GGA-PBEsol predicts that ScHfH₄ (R3̄m) has an average volume per atom of 8.6 Å³ per atom.
r²SCAN predicts that Pb2GeSn (P3m1) has an average volume per atom of 35.1 Å³ per atom.
PBE+D3(BJ) predicts that VSSe (P6̄m2) (AFM stacking of FM (0001) layers) has an average volume per atom of 17.8 Å³ per atom.
r²SCAN predicts that ZrTaC₂ (P4/mmm) has an average volume per atom of 12.0 Å³ per atom.
GGA-PBEsol gives Ta₃NbO₁₀ (Pmm2) (under biaxial strain of +2% in the (100) plane) an average volume per atom of 12.8 Å³ per atom.
GGA-PBE predicts that Pb₈S₂Se₃Te₃ (Pmm2) (+2% axial strain in the [001] direction) has an average volume per atom of 32.5 Å³ per atom.
GGA-PBE predicts that TiWSn₄ (Fdd2) (under biaxial strain of +4.5% in the (001) plane) has an average volume per atom of 23.3 Å³ per atom.
MEAM (force field) gives 15R-SiC an average volume per atom of 10.4 Å³ per atom. When SiC (P3m1) is measured, the volume is 10.34 Å³/atom (diffraction).
PET-MAD-S 1.6+D3(BJ) (machine-learned potential) predicts that Cs2SiF6 (Fm-3m) has an average volume per atom of 19.1 Å³ per atom. In experiments on it, the volume is 19.52 Å³/atom (diffraction).
r²SCAN gives cubic GeSe an average volume per atom of 22.2 Å³ per atom. Experiment gives GeSe (Pnma) a volume of 22.57 Å³/atom (diffraction).
LDA gives SnGe2SiO8 (Cmmm) an average volume per atom of 9.5 Å³ per atom.
r²SCAN predicts that HfTiO₄ (I4₁/amd) has an average volume per atom of 12.1 Å³ per atom.